We ran PET-OMat-S (machine-learned potential) on YSc3GaN5 in Cm and found that its shear modulus (Hill average) is 98.43 GPa and its Young's modulus (Hill average) is 247.6 GPa.
We ran DFT (PBEsol) on zinc-blende AlP in F-43m and found that its static dielectric constant is 10.4. Experimentally, AlP (F-43m) has a static permittivity of 9.8 (compilation).
When ordered Sc0.5Al0.5N in P3m1, trigonal is calculated with AM05 (remark: doubtful), the hole mass (harmonic mean over directions) is 4.747 m_e.
When NaCl-type SrSe is calculated with HSE06+D3(BJ), the theoretical band gap is 3.14 eV. In experiments on SrSe (Fm-3m), the band gap is 3.81 eV (NaCl structure, 2 K, indirect, X-Gamma).
When an atomically thin sheet of MoReS4 is calculated with DFT (PBEsol), the work function is 4.51 eV.
We ran WC on Cd6S5Se in P-3m1, trigonal (remark: doubtful) and found that its density of states within about 0.4 eV of the Fermi level is 0.098 states/eV per atom.
We ran r2SCAN meta-GGA on ordered Al0.25In0.5Ga0.25As in P-42m, tetragonal (-0.8% uniaxial deformation along [001]) and found that its lattice constant a is 5.891 Å, its lattice constant c is 5.864 Å, its density is 5.108 g/cm³, its mean distance to the nearest neighbour is 2.512 Å, its shortest distance from Al to its first shell of neighbours is 2.476 Å and its longest distance from Al to its first shell of neighbours is 2.476 Å.
We ran DFT-LDA on CoPtPdMn in Pmmm, orthorhombic (remark: not the ground state; doubtful: it includes the strain energy of another functional's geometry) and found that its formation energy is 0.04 eV/atom.
We ran DFT (PBEsol) on K2TaSbO6 in P4/mmm, tetragonal (+3% [110] uniaxial strain, lateral dimensions fixed) (remark: doubtful: the gap is so narrow that the bands may be inverted) and found that its hole mass (harmonic mean over directions) is 1.212 m_e.
When HfTaTiN3 in Imm2, orthorhombic is calculated with DFT (PBEsol), the volume is 10.4 Å³/atom.
We ran MACE-MPA-0 (machine-learned potential) on La2GaAlO6 in P4/mcc and found that its formation energy is -3.14 eV/atom.
When ScZrGa2 in Pmmm, orthorhombic ((001) in-plane biaxial strain of +1%) is calculated with MACE-MPA-0 (machine-learned potential), the energy relative to the unstrained cell is 2.000 meV/atom and the mean in-plane stress, positive in tension is 1.708 GPa.
We ran rev-vdW-DF2 on CuGeSb2Te5 in P3m1, trigonal and found that its lattice constant a is 4.189 Å, its lattice constant c is 16.67 Å, its density is 6.668 g/cm³ and its mean distance to the nearest neighbour is 2.930 Å.
When InSb3S6 in R3m, rhombohedral is calculated with PET-OMAD-S+D3(BJ) (machine-learned potential), the bulk modulus is 48 GPa.
When Ni6AuHg in P-6m2, hexagonal ((11-20) in-plane biaxial strain of +1.5%) is calculated with PET-OMat-S (machine-learned potential), the volume is 13.0 Å³/atom.
When InS in P-6m2, hexagonal is calculated with PET-OMat-S (machine-learned potential) (remark: doubtful: it includes the strain energy of another functional's geometry), the energy relative to the P63/mmc structure is 3.50 meV/atom.
When Nb4CoP in P4/mcc is calculated with MS2, the density of states within about 0.4 eV of the Fermi level is 0.845 states/eV per atom.
When Sc3Al2N5 in R-3m is calculated with DFT (PBE), the lattice constant a is 3.080 Å, the lattice constant c is 37.66 Å, the density is 4.168 g/cm³, the mean distance to the nearest neighbour is 2.164 Å, the shortest distance from Al to its first shell of neighbours is 2.106 Å and the longest distance from Al to its first shell of neighbours is 2.127 Å.
We ran DFT-LDA on Sn2Ge2SeTe3 in Pm and found that its theoretical band gap is 0.28 eV.
We ran r2SCAN+D3(BJ) on SnPt2Se6 in P-3m1, trigonal ((0001) in-plane biaxial strain of +1%) and found that its density of states within about 0.2 eV of the Fermi level is 0.102 states/eV per atom, its energy relative to the unstrained cell is 2.248 meV/atom and its mean in-plane stress, positive in tension is 1.561 GPa.
When ZrVN2 in P-3m1 (-3% biaxial strain in the (0001) plane) is calculated with DFT (PBEsol), the density of states within about 0.2 eV of the Fermi level is 0.599 states/eV per atom, the mean Fermi velocity is 3.597 10⁵ m/s, the energy relative to the unstrained cell is 25.85 meV/atom and the mean in-plane stress, positive in tension is -14.53 GPa.
When MgCaO2 in Pmn21, orthorhombic is calculated with r2SCAN+rVV10 (remark: doubtful: it includes the strain energy of another functional's geometry), the formation energy is -2.97 eV/atom.
When PtNi4Si10 in Immm, orthorhombic is calculated with PET-OMat-S (machine-learned potential), the lowest optical phonon at the zone centre (negative if imaginary) is 67.42 cm⁻¹.
We ran r2SCAN meta-GGA on TiVSi2 in Pmm2 (-1.2% biaxial strain in the (010) plane) and found that its volume is 13.5 Å³/atom.
When PtCuTi in F-43m is calculated with DFT (PBE), the magnetic moment is 0.31 μB/atom.
We ran PET-OMAD-S (machine-learned potential) on TiTa in R-3m, rhombohedral and found that its energy relative to the P-6m2 structure is 21.81 meV/atom.
We ran DFT-LDA on LiCuVO4 in Imma, orthorhombic ((010) in-plane biaxial strain of -1.5%) (remark: doubtful: the cell isn't fully relaxed) and found that its magnetic moment is 0.00 μB/atom. In the lab, unstrained LiCuVO4 (Imma) shows a saturation moment per atom of 0.1643 μB (single crystal, in a saturating field, along c, 1.3 K, pulsed-field magnetisation).
We ran DFT (PBE) on an atomically thin sheet of As2Se3 (-1.6% uniaxial strain along the shortest lattice vector) and found that its ionization potential is 4.91 eV.
We ran r2SCAN meta-GGA on ordered K0.5Na0.5I in R-3m, rhombohedral ((0001) in-plane biaxial strain of +1.5%) and found that its volume is 39.3 Å³/atom.
When NbNiCu2 in F-43m is calculated with DFT (PBE), the formation energy is 0.00 eV/atom.
We ran DFT (PBEsol) on Mg3Al in P63/mmc and found that its formation energy is 0.01 eV/atom.
We ran DFT (PBEsol) on ordered Sc0.75Ga0.25N in R-3m, rhombohedral ((0001) in-plane biaxial strain of -3.6%) and found that its strain normal to the (0001) plane is 1.733 %.